With HSE06, we obtain for tetragonal PtSe (P42/mmc) a theoretical band-gap energy of 0.9 eV.
With r2SCAN, we obtain for monoclinic Al2Ag2TeS3 (C2) a theoretical band-gap energy of 2.1 eV.
Calculations on tetragonal MnCuRbS2 (I-4m2) with HSE06 yield a theoretical band-gap energy of 3.0 eV.
With HSE06, we obtain for trigonal MgSb4Te7 (P-3m1) a theoretical band-gap energy of 0.6 eV.
Calculations on tetragonal ZnSrPF (P4/nmm) with HSE06 yield a theoretical band-gap energy of 1.7 eV.
With r2SCAN+U, we obtain for orthorhombic CoLi2F4 (Imma) a theoretical band-gap energy of 3.8 eV.
With DD-r2SCANH, we obtain for orthorhombic calcium scandate (Pnma) a theoretical band-gap energy of 6.2 eV.
With HSE06+D3, we obtain for cubic NbTl3S4 (I-43m) a theoretical band-gap energy of 3.1 eV. In experiments on it, the band gap is 2.58 eV.
Calculations on triclinic La2B4O9 (P-1) with DD-RSH-CAM with spin-orbit coupling yield a theoretical band-gap energy of 8.8 eV.
With HSE06, we obtain for orthorhombic ThSr2O4 (Pbam) a theoretical band-gap energy of 4.9 eV.
Calculations on alpha-strontium uranate with HSE06 yield a theoretical band-gap energy of 3.6 eV.
Calculations on orthorhombic Co5Sc6 (Immm) with r2SCAN yield a theoretical band-gap energy of 0.0 eV.
Calculations on tetragonal BeCu2GeS4 (I-4) with HSE06 yield a theoretical band-gap energy of 2.4 eV.
With HSE06, we obtain for trigonal SnB2O3F2 (P31m) a theoretical band-gap energy of 5.8 eV. When SnB2O3F2 (P31m) is measured, the band gap is 5.1 eV (powder, UV-vis reflectance).
With HSE06, we obtain for rhombohedral CuBa2O2Br (R-3m) a theoretical band-gap energy of 3.9 eV.
With DD-RSH-CAM with spin-orbit coupling, we obtain for NaCl-type strontium sulfide a theoretical band-gap energy of 4.2 eV. As measured, it has a band gap of 4.1 eV.
With r2SCAN, we obtain for tetragonal CdAg2GeTe4 (I-4) a theoretical band-gap energy of 0.3 eV.
Calculations on Al5Sb3Te3 (Cm) with HSE06 yield a theoretical band-gap energy of 1.7 eV.
With HSE06, we obtain for half-Heusler PtScSb a theoretical band-gap energy of 0.9 eV.
With HSE06, we obtain for monoclinic Ti2In2O7 (C2/m) a theoretical band-gap energy of 4.9 eV.
Calculations on cubic ordered Hg0.25Zn0.75Se (P-43m) with r2SCAN+rVV10 yield a theoretical band-gap energy of 1.1 eV.
Calculations on tetragonal In2GeSe (I-42d) with HSE06 yield a theoretical band-gap energy of 0.5 eV.
With r2SCAN+rVV10, we obtain for orthorhombic MgCaSrAs2 (Cmc21) a theoretical band-gap energy of 1.3 eV.
Calculations on spinel Sc2ZnSe4 with r2SCAN+rVV10 yield a theoretical band-gap energy of 0.5 eV. When it is measured, the band gap is 1.35 eV (powder, diffuse reflectance).
Calculations on kesterite copper zinc germanium sulfide with r2SCANh yield a theoretical band-gap energy of 1.8 eV. In the lab, it shows a band gap of 2.11 eV (10 K, optical transmission).
Calculations on cubic perovskite URbO3 with HSE06 yield a theoretical band-gap energy of 3.7 eV.
With r2SCAN, we obtain for PrVO4 (P21/c) (remark: 4f levels left out) a theoretical band-gap energy of 3.9 eV. Experimentally, PrVO4 (I41/amd) has a band gap of 3.06 eV (optical absorption).
With HSE06, we obtain for trigonal Nb6Mg3O11 (P-3m1) a theoretical band-gap energy of 1.2 eV.
Calculations on Gd2Zr2O7 (Fd-3m) with HSE06 yield a theoretical band-gap energy of 4.6 eV.
Calculations on cubic ordered Hg0.75Zn0.25Te (P-43m) with HSEsol yield a theoretical band-gap energy of 0.5 eV.
Calculations on HfCuAu (I4mm) with r2SCAN yield a theoretical band-gap energy of 0.0 eV.
Calculations on monoclinic ScCa2SbO6 (P21/c) with HSE06 yield a theoretical band-gap energy of 5.8 eV.